DFT results

full-Heusler Ni2MnSn, -0.8% biaxial strain in the (111) plane | PBEsol | net magnetic moment μ: 0.97 μB/atom [experiment: unstrained Ni2MnSn (Fm-3m): saturation moment per atom 1.012 μB (saturation magnetisation)]
Co2Ag2AlAs (P3m1), +3% uniaxial strain along [0001] | PBE (remark: doubtful) | net magnetic moment μ: 0.00 μB/atom
BiFeO3 (P4mm) | AM05 | net magnetic moment μ: 0.00 μB/atom [experiment: BiFeO3 (perovskite): saturation moment per atom 0.01 μB (in a saturating field, 5 K, weak ferromagnetism of canted antiferromagnet, epitaxial film, SQUID magnetometry)]
Ti6Co3Al7 (Pmm2) | PBE | net magnetic moment μ: 0.05 μB/atom
Ti3VO8 (C222), -3% uniaxial strain along [100], other dimensions held | PBEsol | net magnetic moment μ: 0.08 μB/atom
TiReSe4 (P-6m2), at 1 GPa | LDA | net magnetic moment μ: 0.00 μB/atom
MnAu (Pm-3m), +1% uniaxial strain along [001] | vdW-DF | net magnetic moment μ: 0.00 μB/atom
Fe2CoNi (P-6m2), -1% biaxial strain in the (11-20) plane | PBEsol | net magnetic moment μ: 1.50 μB/atom
IrAu (Pm-3m) | LDA | net magnetic moment μ: 0.00 μB/atom
NbV2MoO6 (R3) | RPBE (remark: doubtful) | net magnetic moment μ: 0.30 μB/atom
HoAs (Fm-3m), -3% biaxial strain in the (110) plane | revTPSS (remark: not the ground state) | net magnetic moment μ: 1.95 μB/atom
PtCoNi6 (P4/mmm) | PBEsol | net magnetic moment μ: 0.72 μB/atom
Ru2Co2PdNi3 (Pmm2) | PBEsol (remark: doubtful) | net magnetic moment μ: 0.65 μB/atom
NaSc2FeO6 (R-3), on the lattice of NaLa2FeO6 | PBE0 | net magnetic moment μ: 0.30 μB/atom
EuSnNSb (P3m1) | PW91 | net magnetic moment μ: 1.78 μB/atom
TaAlCo6 (P-6m2) | AM05 | net magnetic moment μ: 0.69 μB/atom
CaFeCoBi2 (I-4m2) | PBEsol | net magnetic moment μ: 0.90 μB/atom
PdNi7 (P2/m), +3% biaxial strain in the (001) plane, other dimensions held | PBEsol | net magnetic moment μ: 0.61 μB/atom
TiVAs4 (Pnnm) | PBE | net magnetic moment μ: 0.01 μB/atom
EuPb3 (P4/mmm), +3.6% shear strain between [110] and [001] | PBEsol | net magnetic moment μ: 0.00 μB/atom
L12 Fe3Ni, -0.5% uniaxial strain along [001] | PBEsol | net magnetic moment μ: 1.50 μB/atom
Rb2NaGdF6 (I4/m) | PBE+U | net magnetic moment μ: 0.70 μB/atom
MnFe3Ni3Co (Pmm2) | WC | net magnetic moment μ: 1.77 μB/atom
LiMnPO4 (Pnma) | PBE+U | net magnetic moment μ: 0.71 μB/atom